Computed values

Ni2In-type rubidium sulfide [#194] was studied in MACE-MPA-0 (machine-learned potential), where its average volume per atom equals 34.0 A^3/atom. Measurements on Rb2S (Fm-3m) find a volume of 37.31 Å³/atom (diffraction).
Within DFT-PBE, the barium iron nickel oxide Ba4FeNiO8 [#7] ((001) plane strained biaxially by +2.25%) is found to have a distance from iron to the furthest atom in its first coordination sphere of 1.805 angstrom and a perpendicular strain ε_⊥ along the (001) normal of -2.567 %.
Within DFT-PBE, Be (beryllium) [#194] (remark: doubtful) is found to have a lowest q = 0 optical phonon frequency ν_opt (minus sign if imaginary) of 494.4 1/cm.
Within DFT-PBE, trilayer nickelate La438 ((001) plane strained biaxially by +2%) is found to have an average volume per atom of 14.2 A^3/atom. When unstrained La4Ni3O8 (I4/mmm) is measured, the volume is 13.72 Å³/atom (diffraction).
Within DFT-PBE, an isolated sheet of SnSeTe (remark: without LO-TO splitting) is found to have a highest-frequency Γ mode without LO–TO splitting of 186 1/cm.
Al4P3As [#160] was studied in PET-MAD-S 1.6 (machine-learned potential), where its C44 equals 40.08 GPa, its Poisson's ratio (Voigt–Reuss–Hill average) equals 0.252, its Vickers hardness (empirical model) equals 6.837 GPa, its v_L (polycrystal) equals 7.099 km/s, its shear sound speed (polycrystalline) equals 4.085 km/s and its Debye temperature derived from elastic moduli equals 488.8 K.
Within DFT-PBEsol, LiAgSe [F-43m] (on the lattice of LiAgS) is found to have a calculated minimum direct energy gap of 0.264 eV.
the silver copper chloride AgCuCl2 [#166] was studied in DFT-PBEsol, where its average volume per atom equals 17.8 A^3/atom.
Ga2Ag2SSe3 [#156] (in the unit cell of In2Ga2SSe3) was studied in PBE+D3(BJ), where its average nearest-neighbor distance equals 2.495 angstrom and its avg. NN distance at the Ag site (4 neighbors) equals 2.521 angstrom.
the Mg-Pt-Ag-Ga compound MgPtAgGa [#216] was studied in rev-vdW-DF2, where its average volume per atom equals 16.3 A^3/atom.
Within HSEsol, AlGa2P2Sb [#44] is found to have a calculated minimum direct energy gap of 1.391 eV.
Ta4WCN4 [P3m1] was studied in DFT-PBEsol, where its average volume per atom equals 10.6 A^3/atom.